Computed values

According to hybrid DFT (HSE06), MgVO3 in Cmcm, orthorhombic has a lattice constant a of 5.257 Å, a b of 10.08 Å, a unit cell dimension c of 5.217 Å, a volumetric mass density of 2.962 g/cm^3, a ⟨d_NN⟩ of 1.817 Å and a min. V–1NN distance of 1.633 Å.

According to DFT (r2SCAN), GaBAsSb in Pmm2 has a lattice constant a of 3.810 Å, a b of 3.848 Å, a unit cell dimension c of 5.597 Å, a volumetric mass density of 5.610 g/cm^3, a ⟨d_NN⟩ of 2.292 Å and a min. Sb–1NN distance of 2.310 Å.

According to r²SCAN+D3(BJ), Hf2TiSe4S2 in C2/m, monoclinic has a lattice constant a of 13.53 Å, a b of 3.648 Å, a unit cell dimension c of 8.890 Å, a volumetric mass density of 6.219 g/cm^3, a ⟨d_NN⟩ of 2.537 Å and a conventional-cell β of 107.2 °.

At the DFT (r2SCAN) level, Hg7Se3Te4 in R3m, rhombohedral shows a lattice constant a of 4.535 Å, a unit cell dimension c of 77.63 Å, a volumetric mass density of 7.753 g/cm^3 and a ⟨d_NN⟩ of 2.745 Å.

At the hybrid DFT (HSE06) level, In3Al4P4As3 in R3m, rhombohedral shows a lattice constant a of 4.059 Å, a unit cell dimension c of 69.79 Å, a volumetric mass density of 4.007 g/cm^3, a ⟨d_NN⟩ of 2.448 Å, a min. P–1NN distance of 2.359 Å and a d_max from P to its first coordination shell of 2.563 Å.

According to DFT (r2SCAN), Zr2SiGeO8 in I-4m2, tetragonal (biaxially strained by +1% in the (110) plane) has a lattice constant a of 6.667 Å, a unit cell dimension c of 6.190 Å, a volumetric mass density of 4.965 g/cm^3, a ⟨d_NN⟩ of 1.762 Å, a min. Zr–1NN distance of 2.105 Å and a d_max from Zr to its first coordination shell of 2.345 Å.

At the DFT (r2SCAN) level, PtNi2Si4 in R-3m, rhombohedral (at a pressure of 3 GPa) shows a lattice constant a of 3.648 Å, a unit cell dimension c of 24.32 Å, a volumetric mass density of 7.551 g/cm^3 and a ⟨d_NN⟩ of 2.326 Å.

According to DFT (r2SCAN), Sr2Sb2O2S3 in C2/m, monoclinic (biaxially strained by -2.4% in the (001) plane) has a lattice constant a of 12.69 Å, a b of 3.811 Å, a unit cell dimension c of 9.458 Å, a volumetric mass density of 4.747 g/cm^3, a ⟨d_NN⟩ of 2.309 Å and a min. S–1NN distance of 2.678 Å.

At the DFT-PBEsol level, La4Cu3Ge in Pmm2, orthorhombic (biaxially strained by +0.8% in the (001) plane) shows a lattice constant a of 4.181 Å, a b of 4.326 Å, a unit cell dimension c of 10.69 Å, a volumetric mass density of 7.031 g/cm^3, a ⟨d_NN⟩ of 2.798 Å and a min. La–1NN distance of 3.006 Å.

At the r²SCAN+rVV10 level, orthorhombic GeS shows a lattice constant a of 10.58 Å, a b of 3.606 Å, a unit cell dimension c of 4.421 Å, a volumetric mass density of 4.124 g/cm^3, a ⟨d_NN⟩ of 2.424 Å and a min. S–1NN distance of 2.424 Å. As measured, GeS (Pnma) has a = 10.47, b = 3.64, c = 4.3 Å (295 K, on the paper's own axes) and a density of 4.24 g/cm³ (single crystal, 298 K).

At the DFT-PBEsol level, antifluorite Na2O shows a lattice constant a of 5.540 Å, a volumetric mass density of 2.421 g/cm^3, a ⟨d_NN⟩ of 2.399 Å and an average distance between Na and its 4 nearest neighbours of 2.399 Å. As measured, it has a = 5.55 Å (fluorite, X-ray diffraction) and a density of 2.395 g/cm³.

According to DFT (r2SCAN), BaIn2 in Imma, orthorhombic (biaxially strained by -0.75% in the (001) plane) has a lattice constant a of 5.237 Å, a b of 8.546 Å, a unit cell dimension c of 8.668 Å, a volumetric mass density of 6.283 g/cm^3, a ⟨d_NN⟩ of 3.193 Å and a min. Ba–1NN distance of 3.541 Å.

At the DFT (r2SCAN) level, InAl3P4 in Amm2 (at 3 GPa) shows a lattice constant a of 3.900 Å, a b of 7.805 Å, a unit cell dimension c of 11.03 Å, a volumetric mass density of 3.163 g/cm^3, a ⟨d_NN⟩ of 2.361 Å and a min. In–1NN distance of 2.472 Å.

At the DFT (r2SCAN) level, rock-salt HfN in Fm-3m shows a lattice constant a of 4.525 Å, a volumetric mass density of 13.80 g/cm^3, a ⟨d_NN⟩ of 2.263 Å, a min. Hf–1NN distance of 2.263 Å and a d_max from Hf to its first coordination shell of 2.263 Å. In the lab, it shows a = 4.52 Å (experimental value quoted from Structure Reports) and a density of 13.84 g/cm³ (fcc, theoretical density).

At the DFT-PBEsol level, CsSnF2Br in Cm, monoclinic shows a lattice constant a of 7.023 Å, a b of 7.132 Å, a unit cell dimension c of 6.021 Å, a volumetric mass density of 4.130 g/cm^3, a ⟨d_NN⟩ of 2.410 Å and a conventional-cell β of 99.88 °.

At the DFT (r2SCAN) level, AlB2N3 in I-4m2, tetragonal (at a pressure of 4.5 GPa) shows a lattice constant a of 2.699 Å, a unit cell dimension c of 11.84 Å, a volumetric mass density of 3.489 g/cm^3, a ⟨d_NN⟩ of 1.641 Å, a min. N–1NN distance of 1.605 Å and a d_max from N to its first coordination shell of 1.612 Å.